Calculated properties

Formula  Space group  Theory  Result  experimental value
TaTiCa$_2$O$_6$  P2$_1$/m  r²SCAN+U  largest spin moment within a sphere 0.66 μB; best other order less best altermagnet -7.4 meV per magnetic atom  -
Co2ZnGe  Fm-3m  DFT (r2SCAN)  largest spin moment within a sphere 0.76 μB  -
IrNbTi$_4$  C2/m  DFT (r2SCAN)  largest spin moment within a sphere 0.41 μB  -
Fe$_3$Na$_7$O$_8$  P$\bar{1}$  r²SCAN+U  largest spin moment within a sphere 3.67 μB  -
Sn$_3$Pd$_{12}$Cr  P4/mmm  DFT (r2SCAN)  largest spin moment within a sphere 3.37 μB  -
NiIrAu  P4/nmm  DFT (r2SCAN)  largest spin moment within a sphere 0.71 μB  -
Mo$_5$O$_{12}$F$_3$  P1  r²SCAN+U  largest spin moment within a sphere 0.63 μB  -
CuTiSc$_2$  P4/mmm  DFT (r2SCAN)  largest spin moment within a sphere 1.29 μB  -
Mn$_2$VAs$_4$  C2/m  DFT (r2SCAN)  largest spin moment within a sphere 3.11 μB  -
Ga$_5$Rh$_6$Fe  Cmmm  DFT (r2SCAN)  largest spin moment within a sphere 3.38 μB  -
Ga$_3$Co$_4$Cr  P4/mmm  DFT (r2SCAN)  largest spin moment within a sphere 1.78 μB  -
Cu$_2$O$_5$Se  C2/c  r²SCAN+U  largest spin moment within a sphere 0.69 μB; mean spin splitting in the top 1 eV of filled states 0.074 eV; mean spin splitting in the bottom 1 eV of empty states 0.088 eV; best other order less best altermagnet 1.5 meV per magnetic atom  -
Am$_3$Ba$_4$NaO$_{12}$  Im$\bar{3}$m  DFT (r2SCAN)  largest spin moment within a sphere 3.76 μB  -
GaPtRhMn  Pmmm  DFT (r2SCAN)  largest spin moment within a sphere 4.00 μB  -
YbFe4Sb12  Im-3  DFT (r2SCAN)  largest spin moment within a sphere 1.42 μB; best other order less best altermagnet -17 meV per magnetic atom  -
Rb2NaCoF6  Immm  r²SCAN+U  largest spin moment within a sphere 3.16 μB  -
FrCmTe$_2$  R$\bar{3}$m  r²SCAN+rVV10  largest spin moment within a sphere 6.85 μB  -
USr$_2$Li$_3$Se$_6$  C2/m  r²SCAN+rVV10  largest spin moment within a sphere 1.35 μB  -
RhRbCsF$_6$  P3m1  DFT (r2SCAN)  largest spin moment within a sphere 0.59 μB  -
Pt$_3$Pd$_4$Cr  Immm  DFT (r2SCAN)  largest spin moment within a sphere 3.11 μB  -
CoNb  Cmcm  DFT (r2SCAN)  largest spin moment within a sphere 0.99 μB  -
Ag$_3$P$_2$O$_8$  P2$_1$/c  DFT (r2SCAN)  largest spin moment within a sphere 0.39 μB; best other order less best altermagnet -18 meV per magnetic atom  -
delafossite CrAgO$_2$  -  r²SCAN+U  largest spin moment within a sphere 2.47 μB  -
Fe$_2$MgSr$_4$O$_6$S$_2$  P$\bar{4}$m2  DFT (r2SCAN)  largest spin moment within a sphere 3.61 μB; best other order less best altermagnet -257 meV per magnetic atom  -
C10H12Cl2CuO6  C2/c  r²SCAN+rVV10  largest spin moment within a sphere 0.73 μB  -
CrPbTlCl$_6$  P312  r²SCAN+U+rVV10  largest spin moment within a sphere 2.75 μB  -
CoMnNb  Imma  DFT (r2SCAN)  largest spin moment within a sphere 2.74 μB; mean spin splitting in the top 1 eV of filled states 0.153 eV; mean spin splitting in the bottom 1 eV of empty states 0.17 eV; largest spin polarisation of a current 11 %; best other order less best altermagnet 4.5 meV per magnetic atom  -
Ba$_2$N$_2$Te  C2/m  r²SCAN+rVV10  largest spin moment within a sphere 0.23 μB  -
Cr$_4$AlCuS$_8$  F$\bar{4}$3m  DFT (r2SCAN)  largest spin moment within a sphere 2.74 μB; best other order less best altermagnet -24 meV per magnetic atom  ordered moment = 2.2 μB (for Cr, 2 K, powder neutron diffraction)
In$_6$Mn$_6$Y  Imm2  DFT (r2SCAN)  largest spin moment within a sphere 3.84 μB; best other order less best altermagnet -34 meV per magnetic atom  -
ReMnPb$_2$O$_6$  I4mm  r²SCAN+U  largest spin moment within a sphere 4.01 μB  -
Ta5Mn24  I-43m  DFT (r2SCAN)  largest spin moment within a sphere 3.36 μB; mean spin splitting in the top 1 eV of filled states 0.030 eV; mean spin splitting in the bottom 1 eV of empty states 0.029 eV; largest spin polarisation of a current 25 %; best other order less best altermagnet 23 meV per magnetic atom  -